First-principles data

Calculations on AuGa5Te8 [P-42m] with TM yield a computed minimum direct band gap of 0.465 eV. Measurements on Y2C (R-3m) find a volume of 22.71 Å³/atom (diffraction). With optPBE-vdW, we obtain for diyttrium carbide electride a mean atomic volume of 23.0 A^3/atom. With r2SCAN meta-GGA, we obtain for Co2GaTa [Fm-3m] (biaxial ε∥ = -3.6%, (001) plane) an average DOS within approximately ±0.2 eV of the Fermi level of 0.193 states/eV per atom, a mean carrier speed at the Fermi energy of 4.725 10⁵ m/s, a spin polarization near the Fermi level of 99.65 %, a maximum local spin moment of 1.130 μB, an E_strain of 30.75 meV atom⁻¹ and a mean in-plane normal stress in the tension-positive convention of -10.52 GPa. With SevenNet-0 (machine-learned potential), we obtain for Mg3N4SnSr [Cm] (biaxial ε∥ = +1.5%, (001) plane) a mean atomic volume of 14.8 A^3/atom. With r2SCAN meta-GGA, we obtain for AlF6Y [Fm-3m] a ΔEf of -4.14 eV atom⁻¹. With GGA-PBEsol, we obtain for AgAuBi2In2 [F222] a ΔEf of -0.03 eV atom⁻¹. Calculations on InTe2Y [Amm2] with r2SCAN meta-GGA yield a mean atomic volume of 29.1 A^3/atom. With PBEsol+U, we obtain for NdSF [Cmme] a maximum local spin moment of 2.911 μB. Calculations on AgInLaSr [P4mm] with GGA-PBEsol yield a basal-plane ρλ of 15.00 10⁻¹⁶ Ω m², a ρ × λ parallel to the c axis of 41.73 10⁻¹⁶ Ω m², a polycrystalline Poisson's ratio ν (Hill average) of 0.311, a polycrystalline longitudinal sound velocity of 3.161 km/s, a vt (polycrystal) of 1.657 km/s and a θD from elastic constants of 179.5 K. With SevenNet-0 (machine-learned potential), we obtain for FH2K3 [I4/mmm] a bulk modulus B0 of 24 GPa. With HSE06 hybrid DFT, we obtain for RhVZn [P4/nmm] (biaxial ε∥ = -3%, (001) plane) a computed band-gap energy of 0.00 eV. With HSEsol, we obtain for Li2SSe3Tl2 [C2] a bulk modulus B0 of 34 GPa. With HSE06 hybrid DFT, we obtain for CdTe4Zn3 [R3m] (uniaxially strained by +1.5% along [11-20]) a computed band-gap energy of 1.88 eV. Calculations on 3R-copper aluminum oxide with HISS yield a computed minimum direct band gap of 4.682 eV. Calculations on Ag4CaSb2 [R-3m] with GGA-PBEsol yield an average DOS within approximately ±0.2 eV of the Fermi level of 0.170 states/eV per atom. Calculations on As2Co2K [I4/mmm] with PET-OMat-S (machine-learned potential) yield a mean atomic volume of 19.7 A^3/atom. With r2SCAN meta-GGA, we obtain for AgSbS [Pnma] a hole effective mass (harmonic mean over directions) of 0.209 mₑ. With r2SCAN+D3(BJ), we obtain for Br3F [Cmc21] (remark: without LO-TO splitting) a highest-frequency Γ mode without LO–TO splitting of 452 cm-1. As measured, InKS2 (C2/c) has a volume of 27.91 Å³/atom (diffraction). With AM05, we obtain for TlSe-type InKS2 a mean atomic volume of 25.8 A^3/atom. With r2SCAN meta-GGA, we obtain for InGaSSe2 [Cc] a shortest bond length from Ga to its first coordination sphere of 2.210 Å and a maximum first-shell Ga–neighbour separation r_max of 2.464 Å. With GGA-PBEsol, we obtain for Si2TiZr2 [P4/mbm] a ΔEf of -0.92 eV atom⁻¹. With r2SCAN meta-GGA, we obtain for Al7Pt4Sn [P-43m] (remark: doubtful) an average DOS within approximately ±0.4 eV of the Fermi level of 0.358 states/eV per atom. Calculations on Cd4S5Sn [I4/mmm] with TASK yield a computed band-gap energy of 0.00 eV. With SevenNet-l3i5 (machine-learned potential), we obtain for Al3AsGaSb3 [Pmm2] (biaxial ε∥ = -1.5%, (100) plane) a mean atomic volume of 28.2 A^3/atom.